First-principles data

We ran LDA on a 2D sheet of Bi4S3Te3 (remark: doubtful) and found that its orientationally averaged effective hole mass (harmonic average) is 0.736 m_e. When stephanite (Ag5SbS4) ((010) in-plane biaxial strain of +1%) is calculated with PET-OMAD-S (machine-learned potential), the atomic volume is 20.1 Å³/atom. Measurements on unstrained Ag5SbS4 (Cmc21) find a volume of 20.87 Å³/atom (diffraction). When As2Pb2O7 (Fd-3m, no. 227) is calculated with GGA-PBE, the atomic volume is 13.0 Å³/atom. We ran GGA-PBE on TiGe3O8 (Immm, no. 71) and found that its crystal density is 5.439 g/cc, its average nearest-neighbor distance is 1.911 Å, its lattice parameter along the a axis is 5.868 Å, its unit cell dimension b is 6.384 Å, its c-axis length is 6.418 Å and its avg. NN distance at the Ge site (6 neighbors) is 1.925 Å. We ran GGA-PBEsol on PbMnSe2 (I41/amd) (remark: doubtful: the gap is so narrow that the bands may be inverted) and found that its orientationally averaged effective hole mass (harmonic average) is 0.262 m_e. We ran MACE-MPA-0 (machine-learned potential) on HfZrNb2O8 (Pm, no. 6) and found that its atomic volume is 11.4 Å³/atom. We ran PW91 on a 2D sheet of niobium disulfide (NbS2) and found that its density of states within about 0.2 eV of the Fermi energy is 0.628 states/eV per atom. We ran GW (G0W0 from PBE) on Zn3S2Se (P3m1, no. 156) and found that its calculated E_g^dir is 2.416 eV. We ran PBE+D3(BJ) on WMoS3Se (P3m1, no. 156) ((0001) in-plane biaxial strain of -3%) and found that its lattice strain Δd/d_0 of the (0001) planes is 1.087 %. When LiW3S6 (P-3m1, no. 164) is calculated with LAK, the density of states within about 0.2 eV of the Fermi energy is 0.453 states/eV per atom. When NaPSeTe (P3m1, no. 156) (external pressure of 4.5 GPa) is calculated with GGA-PBEsol, the lattice parameter along the a axis is 4.292 Å, the c-axis length is 6.868 Å, the crystal density is 3.949 g/cc, the average nearest-neighbor distance is 2.486 Å, the shortest Te–neighbor distance in the first coordination shell is 2.369 Å and the longest Te bond length in the first coordination shell is 2.369 Å. We ran LDA on Zr2CN (P4/mmm) (+3% biaxial strain in the (100) plane) and found that its lowest optical-branch frequency at the BZ center (negative for an imaginary mode) is 200.9 cm⁻¹. We ran SevenNet-l3i5 (machine-learned potential) on lead selenate (PbSeO4) (C2/c, no. 15) (remark: without LO-TO splitting) and found that its maximum zone-center phonon frequency (no LO-TO splitting) is 855 cm⁻¹. We ran GGA-PBEsol on MgGaAlO4 (Imma, no. 74) (-2.4% strain along [100], no Poisson relaxation) and found that its electron effective mass is 0.33 m_e. We ran SevenNet-l3i5 (machine-learned potential) on CrFeB2 (I41md, no. 109) (remark: without LO-TO splitting) and found that its maximum zone-center phonon frequency (no LO-TO splitting) is 757 cm⁻¹. We ran PET-OMAD-S (machine-learned potential) on Sc3InAlN5 (Cm, no. 8) and found that its formation energy from the elements is -1.42 eV per atom. We ran GGA-PBEsol on InGa2AlO6 (Cm) (+1% uniaxial strain along [010]) and found that its electron effective mass is 0.25 m_e. When Nb2AsP (Pc, no. 7) (uniaxial strain ε = -0.5% along [100]) is calculated with r²SCAN, the lattice parameter along the a axis is 4.784 Å, the unit cell dimension b is 4.807 Å, the c-axis length is 6.283 Å, the crystal density is 7.250 g/cc, the average nearest-neighbor distance is 2.560 Å and the shortest As–neighbor distance in the first coordination shell is 2.571 Å. When IrCu2Al (Cmmm, no. 65) is calculated with vdW-DF-cx, the density of states within about 0.2 eV of the Fermi energy is 0.560 states/eV per atom and the mean Fermi speed is 4.192 10⁵ m/s. We ran GGA-PBEsol on Pb2MgSSe2 (Immm) (+3% biaxial strain in the (010) plane) and found that its calculated E_g^dir is 0.909 eV. When Al3SbPAs (P3m1) is calculated with PET-OMAD-S+D3(BJ) (machine-learned potential), the lowest optical-branch frequency at the BZ center (negative for an imaginary mode) is 50.52 cm⁻¹. When Cd2ZnSeTe2 (P3m1) is calculated with revPBE+D3(BJ), the calculated bandgap is 0.70 eV. We ran GGA-PBE on ZnTlGaO4 (R3m) (+2% uniaxial strain along [11-20], other dimensions held) (remark: doubtful: the gap is so narrow that the bands may be inverted) and found that its orientationally averaged effective hole mass (harmonic average) is 2.001 m_e. We ran GGA-PBE on NaAgN2O4 (Cm, no. 8) and found that its formation energy from the elements is -0.51 eV per atom. When HfZrO4 (P21) is calculated with HSE06@PBE, the calculated E_g^dir is 6.233 eV. When NaMnVF6 (P42nm, no. 102) ((001) in-plane biaxial strain of +0.5%) is calculated with GGA-PBEsol, the density of states within about 0.4 eV of the Fermi energy is 0.459 states/eV per atom, the spin polarization near E_F is 100 %, the highest spin magnetic moment among all atomic sites is 4.419 μB, the strain energy is 0.082 meV atom⁻¹ and the average of the two in-plane principal stresses (tension taken as positive) is 0.526 GPa. We ran LDA on GaSc2BN4 (Pm, no. 6) and found that its calculated bandgap is 1.75 eV. We ran GGA-PBEsol on GeSi3O8 (C2/m, no. 12) ((100) in-plane biaxial strain of -1.5%) and found that its electron effective mass is 0.46 m_e. We ran PBE0@PBE on sodium hexafluoroantimonate (NaSbF6) (Fm-3m, no. 225) and found that its calculated bandgap is 8.33 eV. When delafossite CuRhO2 (+3.6% biaxial strain in (0001), no Poisson relaxation) is calculated with GGA-PBE, the strain energy is 27.05 meV atom⁻¹ and the average of the two in-plane principal stresses (tension taken as positive) is 9.609 GPa. When bismuth (Bi) (Fm-3m, no. 225) is calculated with GGA-PBE (remark: doubtful: it includes the strain energy of another functional's geometry), the energy relative to the C2/m phase is 131.9 meV atom⁻¹. We ran GGA-PBE on ScYO3 (P63/mmc, no. 194) (external pressure of 9 GPa) and found that its calculated E_g^dir is 3.475 eV.